CdMn₂Te₃ (P3m1), under uniaxial strain of -1% in the [0001] direction | PBE | near-Fermi-level density of states (DOS, window half-width ≈ 0.4 eV) 0.300 states/eV per atom | max. atomic spin moment m_s 4.084 μ_B | strain-induced change in total energy 0.414 meV/atom | uniaxial normal stress (compression negative) -0.489 GPa
PdAu2In3 (R3m), +1.5% biaxial strain in the (0001) plane | PBE | calculated energy gap 0.0 eV
ordered Hf₀.₈Ti₀.₂N (C2/m) | PET-OMAD-S (machine-learned potential) (remark: without LO-TO splitting) | highest-frequency Γ mode without LO–TO splitting 582 cm-1
Sn₂WCrS₈, sheet, in-plane ε_xx = ε_yy = +4.5% | PBEsol | spin polarization near the Fermi level 0.76 % | max. atomic spin moment m_s 1.251 μ_B | strain-induced change in total energy 21.24 meV/atom | average in-plane stress σ_2D (+ tensile, − compressive) 2.476 N/m
51R-SiC | r2SCAN | calculated direct gap E_g,dir 3.532 eV [expt.: SiC (cubic, F-43m): smallest direct gap 6.0 eV (300 K)]
Zn₂As₂O₇ (C2/m) | PBEsol | cell volume per atom 12 A^3/atom [expt.: Zn2As2O7 (C2/c): volume 12.13 Å³/atom (240 K, diffraction)]
CdZnAsCl (R3m) | PBEsol | lattice parameter a 4.127 angstrom | lattice parameter c 20.63 angstrom | ρ_calc 4.717 g/cm3 | average distance from each atom to its closest neighbor 2.497 angstrom | d_min(As–first shell) 2.386 angstrom | longest center-to-vertex distance in the As coordination polyhedron 2.526 angstrom
ordered Zr₀.₅Ti₀.₅Si (Cmmm) | PBEsol (remark: doubtful) | near-Fermi-level density of states (DOS, window half-width ≈ 0.2 eV) 0.515 states/eV per atom